MACE-MPA-0 (machine-learned potential) gives AsGaInN (space group P3m1) (+1.2% uniaxial strain parallel to [11$\bar{2}$0]) an energy relative to the unstrained cell of 0.588 meV/atom and a uniaxial stress, positive in tension of 0.804 GPa.
r²SCAN gives CrGaMn$_2$O$_5$ (space group P6$_3$/mmc) a largest spin moment on one atom of 4.440 μB.
HSE06@PBE gives HZO (HfZrO$_4$) (space group Pc) (biaxially strained by -4.5% in the (001) plane, cell otherwise fixed) a calculated band gap of 6.10 eV.
GFN1-xTB (tight binding) gives C$_3$Si$_5$ (space group Pm) (at a pressure of 6 GPa) a calculated band gap of 0.00 eV.
PET-OMAD-S (machine-learned potential) gives Cs2PtC2 (space group P-3m1) a volume of 28.0 Å³/atom. Experiment gives Cs2PtC2 (P-3m1) a volume of 28.71 Å³/atom (diffraction).
MACE-MPA-0+D3(BJ) (machine-learned potential) gives tungsten disulphide (WS$_2$) (space group P6$_3$/mmc) a volume of 17.9 Å³/atom. Measurements on WS2 (P63/mmc) find a volume of 17.68 Å³/atom (diffraction).
r²SCAN predicts that rock-salt cesium fluoride (at a pressure of 4 GPa) has a mean electron mass of 0.55 m_e.
GGA-PBE gives N$_4$V$_3$Zr (space group R$\bar{3}$m) (at a pressure of 2 GPa) a lattice constant a of 3.010 Å, a lattice constant c of 29.06 Å, a density of 6.556 g/cm³, a mean distance to the nearest neighbour of 2.095 Å and a mean distance from the V site to its 6 nearest neighbours of 2.081 Å.
GGA-PBEsol gives AlClCuN (space group R3m) a density of states within about 0.2 eV of the Fermi level of 0.462 states/eV per atom and a mean Fermi velocity of 2.477 10⁵ m/s.
PET-MAD-S 1.6 (machine-learned potential) predicts that Cu (space group Fm-3m) has a shear modulus (Hill average) of 44.25 GPa, a Young's modulus (Hill average) of 119.4 GPa, an elastic constant C11 of 164.2 GPa, an elastic constant C12 of 115.8 GPa, an elastic constant C44 of 66.26 GPa and a Poisson's ratio (Hill average) of 0.349. Experiment gives it a shear modulus of 46 GPa (fcc), a Young's modulus of 124 GPa (wire), a C11 of 168.3 GPa (single crystal, 298 K), a C12 of 121.4 GPa (fcc), a C44 of 75 GPa (from elastic measurements) and a Poisson's ratio of 0.35 (fcc).
r²SCAN predicts that a sheet of CdH$_4$MgO$_4$ (biaxially strained in plane by +4%) has an ionization energy of 4.65 eV.
GGA-PBE predicts that CsCl-type CuZr (+1% uniaxial strain parallel to [110]) has a density of states within about 0.2 eV of the Fermi level of 1.331 states/eV per atom and a mean Fermi velocity of 3.042 10⁵ m/s.
PBE+D3(BJ) predicts that sinoite (disilicon dinitride oxide) has a volume of 11.8 Å³/atom. When Si2N2O (Cmc21) is measured, the volume is 11.70 Å³/atom (diffraction).
WC predicts that CuO$_2$Sn (space group P4mm) (remark: doubtful) has a density of states within about 0.2 eV of the Fermi level of 0.325 states/eV per atom.
GGA-PBE predicts that rutile (titania) (+2% uniaxial strain parallel to [100]) has an energy relative to the unstrained cell of 1.862 meV/atom and a uniaxial stress, positive in tension of 2.892 GPa.
MACE-MPA-0 (machine-learned potential) gives Mg$_2$SSe (space group P$\bar{4}$m2) an elastic constant C44 of 26.60 GPa, a Poisson's ratio (Hill average) of 0.343, a longitudinal speed of sound in a polycrystal of 5.415 km/s, a transverse speed of sound in a polycrystal of 2.647 km/s and an elastic Debye temperature of 301.8 K.
SevenNet-0 (machine-learned potential) gives GeNi$_4$Si$_3$ (space group P2$_1$/m) an energy of formation of -0.45 eV/atom.
LDA predicts that Cs2MnTe2 (space group Ibam) (-3% uniaxial strain along [010]) has a largest spin moment on one atom of 4.680 μB.
r2SCAN+D3(BJ) predicts that Mg2PCl (space group R3m) has a mean electron mass of 0.25 m_e.
PET-MAD-S 1.6 (machine-learned potential) gives Al$_5$As$_4$Sb (space group I$\bar{4}$m2) (biaxial ε$_∥$ = +0.5%, (001) plane) an energy relative to the unstrained cell of 0.362 meV/atom and a mean in-plane stress, positive in tension of 0.478 GPa.
r²SCAN predicts that MoAl (space group Cmmm) (+1.5% uniaxial strain along [100]) (remark: without LO-TO splitting) has a top optical phonon of 364 cm-1.
GGA-PBE predicts that Fe$_2$Pd$_3$Pt$_3$ (space group P4mm) (biaxial ε$_∥$ = -0.75%, (001) plane) has a volume of 14.7 Å³/atom.
r²SCAN predicts that trigonal tellurium (space group P3$_1$21) (biaxial ε$_∥$ = -1%, (0001) plane) has an energy relative to the unstrained cell of 0.532 meV/atom and a mean in-plane stress, positive in tension of -0.170 GPa.
r²SCAN predicts that O$_3$SbSc (space group R3m) (remark: doubtful) has a hole mass (harmonic mean over directions) of 1.730 m_e.